First-principles data

[HSE06] zircon-type ScVO4 (I41/amd), +3% biaxial strain in the (001) plane: volume = 12.2 A^3/atom [measured: unstrained ScVO4 (I41/amd): volume 11.79 Å³/atom (296 K, diffraction)]
[r2SCAN+rVV10] Ni7PtMnFe3 (Pmmm): volume = 11.5 A^3/atom
[PBEsol] BiAlCa2O6 (R3): volume = 11.9 A^3/atom
[PBEsol] In4AlP4As (R3m), -2% biaxial strain in the (11-20) plane: volume = 24.3 A^3/atom